Simulation summary

* Fe₂PdCo₆ [No. 12]: PET-OMat-S (machine-learned potential) cell volume per atom 11.6 Å³/atom
* CaRh2B2 [Fddd]: MACE-MPA-0 (machine-learned potential) cell volume per atom 14.8 Å³/atom [experiment: volume 14.29 Å³/atom (diffraction)]
* MnFe2PdNi2 [P4/mmm]: r²SCAN+rVV10 cell volume per atom 12.3 Å³/atom
* Ca₂LaAg₂Al₇ [No. 166]: PET-OMAD-S (machine-learned potential) cell volume per atom 20.1 Å³/atom
* Ba2IrCuO6 [I4/m]: GGA-PBEsol cell volume per atom 13.1 Å³/atom
* In₆Al₂PtO₈ [No. 225]: HISS+SOC cell volume per atom 14.2 Å³/atom
* Hf₃VN [No. 63]: r²SCAN+rVV10 cell volume per atom 16.3 Å³/atom
* AgCu₂AlIn₃ [No. 38]: r²SCAN cell volume per atom 18.6 Å³/atom
* W3SeO12 [C2]: GGA-PBEsol cell volume per atom 11.0 Å³/atom
* TaAg₂Pt₂ [No. 8]: optB86b-vdW cell volume per atom 16.2 Å³/atom
* AgCu [No. 123]: GGA-PBEsol cell volume per atom 14.0 Å³/atom
* MgLaNi₂As₂ [No. 164]: GGA-PBEsol cell volume per atom 16.9 Å³/atom